| Formula | Symmetry | Functional | Remark | E_f [eV atom⁻¹] | measured |
|---|---|---|---|---|---|
| B32 LiGa | - | PET-OMat-S (machine-learned potential) | - | -0.33 | formation enthalpy = -69 kJ/mol (by direct reaction calorimetry) |
| HgCl | Pm-3m, no. 221 | rev-vdW-DF2 | - | -0.23 | Hg2Cl2 (I4/mmm): formation enthalpy = -265.22 kJ/mol (298 K) |
| RbScTi2O6 | I-42m, no. 121 | MACE-MPA-0 (machine-learned potential) | - | -2.91 | - |
| rutile-type IrO2 | - | GGA-PBE | doubtful: it includes the strain energy of another functional's geometry | -0.78 | formation enthalpy = -250 kJ/mol, or -0.86 eV/atom |
| TiTaO4 | P-4m2, no. 115 | GGA-PBEsol | - | -2.82 | - |
| Na3Mn2Ag2O6 | P-31m, no. 162 | PBE+U | - | -1.26 | - |
| CrIn2O4 | Fd-3m | r²SCAN | not the ground state; doubtful: it includes the strain energy of another functional's geometry | -1.68 | - |
| HfRuPdSi2 | I-4m2, no. 119 | rSCAN | doubtful: it includes the strain energy of another functional's geometry | -0.72 | - |
| SrAl2Ge2 | P-3m1, no. 164 | GGA-PBE | - | -0.39 | - |
| HfZrMo2O8 | C222, no. 21 | r²SCAN | doubtful: it includes the strain energy of another functional's geometry | -2.84 | - |
| WMoCo6 | P-6m2, no. 187 | r2SCAN+rVV10 | doubtful: it includes the strain energy of another functional's geometry | 0.10 | - |
| EuNb6Sn4Ge | R-3m | PBE+U | - | -0.24 | - |